Simulation summary

crystal, space group, case, experiment, functional, result
B1 PbTe, -, -, "a = 6.46 Å (cubic, 298 K)", RPBE, lattice constant a 6.655 Å
wurtz-stannite Li2CdGeS4, -, on the r2SCAN structure, "band gap = 3.1 eV (powder, diffuse reflectance)", G0W0 from PBE, calculated band gap 3.80 eV
Fe2(SeO3)3, P6_3/m, -, "volume = 14.04 Å³/atom (293 K, diffraction)", PBE, volume 15.4 Å³/atom
chalcopyrite AgInSe2, -, -, cohesive energy = 3.122 eV per atom (heat of atomization), r2SCAN+rVV10, cohesive energy 3.30 eV per atom
defect chalcopyrite CdGa2S4, -, -, smallest direct gap = 3.44 eV (optical absorption), rVV10, calculated least direct gap 1.87 eV
zinc-blende ZnSe, -, on the r2SCAN structure, band gap = 2.7 eV (p-type), HSE06, calculated least direct gap 2.42 eV
K2S, Fm-3m, -, volume = 33.65 Å³/atom (diffraction), r2SCAN, volume 33.9 Å³/atom
PbF2, Fm-3m, -, "shear modulus = 22.43 GPa (fluorite, 298 K, Hill average of single-crystal elastic constants, resonance), Young's modulus = 60.6 GPa (β), Poisson's ratio = 0.334 (fluorite, single crystal, 298 K, Hill average of single-crystal constants, resonance), C11 = 88.8 GPa (cubic, single crystal, 300 K), C12 = 47.2 GPa (fluorite, single crystal)", revPBE, isotropic shear modulus 21.1 GPa; isotropic Young's modulus 56.6 GPa; isotropic Poisson's ratio 0.340; elastic constant C11 95.0 GPa; elastic constant C12 40.8 GPa; elastic constant C13 40.8 GPa